Simulation summary

Task: estimate the PET-MAD-S 1.6 (machine-learned potential) result for Si3CGe2 (Imm2).
Answer: mean atomic volume 16.9 A^3/atom

Task: estimate the rev-vdW-DF2 result for a 2D sheet of tin tetrafluoride (I4/mmm) (1 layer).
Answer: E_f -2.37 eV per atom

In the lab, undoped K2PdCl4 (P4/mmm) shows an optical gap of 1.83 eV (single crystal, 8 K, optical absorption).
Task: estimate the DFT-LDA result for the point defect Sr_K in potassium palladium(II) chloride (P4/mmm) (under +0.75% of biaxial strain in the (001) plane, 1 in 8).
Answer: computed maximum bandgap in the neighbourhood of the Fermi energy 2.142 eV and computed E_LUMO − E_HOMO 0.000 eV

Q: What does DFT (PBE) give for the neutral point defect V_Nb in NbS2Cl2 (C2/m) (30-atom cell) (remark: doubtful)?
A: The total spin magnetic moment of the cell is 1 μ_B.

Task: estimate the DFT-LDA result for the neutral point defect V_B in B2Te5 (I4/m) (28-atom cell, Te-rich) (remark: doubtful: it includes the strain energy of another functional's geometry).
Answer: ΔEf 1.27 eV

Task: estimate the DFT (PBE) result for the intermetallic TaWMo (010) surface (Fmm2) (9.2 Å film).
Answer: work function Φ 4.65 eV

Task: estimate the DFT-LDA result for the (001) surface of rutile CrO2 (P42/mnm) (7.2 Å film) (remark: doubtful: the average over energy may be far from the value at the Fermi level itself, and can even change the other way).
Answer: spin polarization P close to the Fermi level 40.41 %

Task: estimate the HSE06 hybrid DFT result for the CdZn2SSe2 (11-20) surface (P3m1) (10.1 Å film).
Answer: electron affinity (EA) 3.61 eV

Q: What does DFT-LDA give for intermetallic Au3Bi3In2Sn (P3m1)?
A: The mean atomic volume is 25.6 A^3/atom.

Q: What does SevenNet-0 (machine-learned potential) give for TiRu2GeO8 (Immm)?
A: The E_f is -1.61 eV per atom.

Q: What does WC give for the intermetallic CoCu4 (100) surface (C2/m) (3.7 Å film)?
A: The electronic density of states near the Fermi level (within about 0.2 eV) is 0.870 states/eV per atom, the spin polarization P close to the Fermi level is -62.35 % and the maximum spin magnetic moment on a single atom is 1.766 μ_B.

Task: estimate the AM05 result for a neutral Pd-on-Li antisite in Heusler LiPd2Ga (Fm-3m) (32-atom cell, from the pure elements) (remark: doubtful: it includes the strain energy of another functional's geometry).
Answer: ΔEf 0.79 eV

Task: estimate the PBE+D3(BJ) result for a 2D sheet of 1T-hafnium(IV) selenide (2 layers).
Answer: cleaving energy 0.46 J/m2

Q: What does DFT (PBEsol) give for Zn4S3O (P3m1)?
A: The mean atomic volume is 17.2 A^3/atom.

Q: What does rSCAN give for the (110) facet of galena (lead sulphide) (12.7 Å film) (remark: doubtful: it includes the strain energy of another functional's geometry)?
A: The surface energy is 0.36 J/m2.

Task: estimate the LDA+SOC result for a 2D sheet of 4H-niobium(IV) selenide (P-6m2) (1 layer).
Answer: electronic density of states near the Fermi level (within about 0.2 eV) 0.918 states/eV per atom

Q: What does SevenNet-l3i5 (machine-learned potential) give for the neutral point defect V_Pd in intermetallic PdNi (P-6m2) (36-atom cell, Ni-rich)?
A: The ΔEf is 1.48 eV.

Task: estimate the PBE+D3(BJ) result for the neutral point defect V_W (site 2 of 2) in tungsten molybdenum selenide (W3MoSe8) (P-6m2) (36-atom cell).
Answer: average outward displacement of the defect's nearest neighbors -0.039 Å and maximum atomic displacement in the host lattice 0.048 Å

Measurements on MoTe2 (P63/mmc) find a band gap of 0.83 eV (2H hexagonal).
Q: What does vdW-DF-C09 give for 2H-MoTe2 (P63/mmc)?
A: The computed maximum bandgap in the neighbourhood of the Fermi energy is 0.713 eV and the computed E_LUMO − E_HOMO is 0.713 eV.

Q: What does PET-MAD-S 1.6 (machine-learned potential) give for intermetallic PtAgIrAu3 (P4mm)?
A: The Voigt–Reuss–Hill shear modulus is 32.81 GPa, the polycrystalline Young's modulus (Hill) is 91.57 GPa, the c11 is 229.5 GPa, the c12 is 98.25 GPa, the c13 is 122.5 GPa and the c33 is 172.3 GPa.

Task: estimate the DFT (PBEsol) result for the (001) surface of FeB-type TiSi (Pnma) (9.9 Å film).
Answer: surface energy 2.70 J/m2

Task: estimate the DFT (PBEsol) result for a film, in (0001) orientation, of silicon dioxide (about 7 Å thick, with S for the outermost O).
Answer: ionization potential (IP) 7.14 eV

Task: estimate the DFT (PBE) result for Sn4SeS7 (R3m).
Answer: average electron effective mass 0.39 m0

Measurements on undoped CdGa2S4 (I-4) find a band gap of 3.44 eV (298 K, direct; nature of gap disputed, absorption).
Q: What does HSE06@PBE give for the point defect P_S in cadmium thiogallate (CdGa2S4) (1 in 20) (remark: doubtful)?
A: The computed maximum bandgap in the neighbourhood of the Fermi energy is 1.683 eV.